crystal  symmetry  system  method  remark  result  lab value
TiSe2  #136  -  MACE-MPA-0 (machine-learned potential)  -  volume per atom 23 Å^3/atom  TiSe2 (P-3m1): volume = 21.60 Å³/atom (diffraction)
hexagonal SrNiO3  P63/mmc  -1.5% uniaxial strain along [1-100]  r2SCAN meta-GGA  doubtful  CBM effective mass 1.35 mₑ  -